With r2SCAN+U, we obtain for MgNiFe4O8 [C2/m] a Mg-projected mean phonon frequency of 347 cm-1, a Ni-projected mean phonon frequency of 233 cm-1, a Fe-projected mean phonon frequency of 260 cm-1 and an O-projected mean phonon frequency of 448 cm-1. With r2SCAN+rVV10, we obtain for K2PdP2 [Cmcm] an average on-site IFC (K) of 30 N/m, an average on-site IFC (Pd) of 146 N/m and an average on-site IFC (P) of 139 N/m. As measured, Ga1.5Al0.5O3 (alloy, monoclinic beta, C2/m) has a band gap of 5.15 eV (film, XPS energy loss onset). With DFT (r2SCAN), we obtain for ordered Ga1.5Al0.5O3 [R-3] a calculated band gap of 4.2 eV. Calculations on YO2 [P-1] with DFT (r2SCAN) yield an average on-site IFC (Y) of 232 N/m and an average on-site IFC (O) of 196 N/m. Calculations on HoP5 [P2_1/m] (T/K = 600) with DFT (r2SCAN) yield a lattice thermal conductivity κ_L of 3.7 W m⁻¹ K⁻¹, an isotopically pure lattice thermal conductivity of 3.7 W m⁻¹ K⁻¹, a lattice thermal conductivity including grain-boundary scattering (100 nm grains) of 2.4 W m⁻¹ K⁻¹, a lattice heat diffusivity of 1.9 mm²/s, a volumetric heat capacity at constant volume of 1.96 MJ/(m³ K) and a heat-capacity-weighted anharmonic linewidth (% of frequency) of 2.1. With r2SCAN+U, we obtain for CaV2(PO4)3 [C2] a Ca-projected mean phonon frequency of 191 cm-1, a V-projected mean phonon frequency of 314 cm-1, a P-projected mean phonon frequency of 639 cm-1 and an O-projected mean phonon frequency of 500 cm-1. With DFT (r2SCAN), we obtain for BaMo2TeO9 [P2_1] a C46 of -4.2 GPa. Calculations on ZnNiFe4O8 [R3m] with r2SCAN+U yield a vib. free energy (50 K) of 65 meV per atom, a vib. free energy (100 K) of 64 meV per atom, a vib. free energy (200 K) of 56 meV per atom, a vib. free energy (298 K) of 41 meV per atom, a vib. free energy (600 K) of -42 meV per atom and a vib. free energy (1000 K) of -207 meV per atom. With DFT (r2SCAN), we obtain for LaScTeO6 [P-31c] (at 600 K) a κ_L along a in a single 100 nm grain of 2.8 W m⁻¹ K⁻¹, a grain-interior phonon thermal conductivity parallel to b at 100 nm grain size of 2.8 W m⁻¹ K⁻¹ and a phonon thermal conductivity in the c direction inside one 100 nm grain of 2.3 W m⁻¹ K⁻¹. With r2SCAN+U, we obtain for gammas-Li2FeSiO4 a vib. free energy (50 K) of 83 meV per atom, a vib. free energy (100 K) of 82 meV per atom, a vib. free energy (200 K) of 76 meV per atom, a vib. free energy (298 K) of 64 meV per atom, a vib. free energy (600 K) of -6 meV per atom and a vib. free energy (1000 K) of -153 meV per atom. With r2SCAN+SOC, we obtain for CuNbN2 [R-3m] (remark: The undoped crystal's own electrons and holes change the coefficient by 10 μV/K or more up to 10¹⁸ per cm³ at 600 K and up to 10¹⁹ at 900 K, and the second set's often at heavier doping and lower temperature too. Those values hang on the gap, and on giving electrons and holes the same relaxation time. r2SCAN usually makes a gap too narrow. HSE06 gives these bands a gap of 1.12 eV) a ratio of electrical conductivity to relaxation time at 300 K without doping of 0.00051 ×10¹⁸ per Ω m s, a ratio of electrical conductivity to relaxation time at 600 K without doping of 0.091 ×10¹⁸ per Ω m s and a ratio of electrical conductivity to relaxation time at 900 K without doping of 0.73 ×10¹⁸ per Ω m s. With HSE06+SOC, we obtain for n-type conduction in SrMgH4 [Cmc2_1] a highest power factor normalised by the relaxation time at 300 K of 11 ×10¹⁰ W/(m K² s), a highest power factor normalised by the relaxation time at 600 K of 28 ×10¹⁰ W/(m K² s) and a highest power factor normalised by the relaxation time at 900 K of 44 ×10¹⁰ W/(m K² s). Calculations on Y5SiS4 [I4/m] with DFT (r2SCAN) yield an electron-phonon resistivity at 300 K of 20 μΩ·cm. Calculations on ordered In0.75Ga0.25N [Cm] with DFT (r2SCAN) yield a temperature coefficient of the band gap at 300 K of -0.23 meV/K, a zero-point renormalisation (ZPR) of E_g of -110 meV, an E_g(300 K) − E_g(static lattice) of -150 meV, a change in band gap from 0 to 300 K of -40 meV and an average electronic dielectric constant of 8.20. Calculations on n-type conduction in Sn2GeF6 [P-1] with HSE06+SOC yield a (PF/τ)_max (300 K, abs(S) ≥ 100 μV/K) of 6.7 ×10¹⁰ W/(m K² s). Calculations on n-type conduction in orthorhombic Sc2Mo3O12 with hybrid DFT (HSE06) yield an absolute Seebeck coefficient S(T = 900 K) at doping level N = 1e+18 cm⁻³ of -734 μV/K, an absolute Seebeck coefficient S(T = 900 K) at doping level N = 1e+19 cm⁻³ of -536 μV/K, an absolute Seebeck coefficient S(T = 900 K) at doping level N = 1e+20 cm⁻³ of -338 μV/K and an absolute Seebeck coefficient S(T = 900 K) at doping level N = 1e+21 cm⁻³ of -148 μV/K.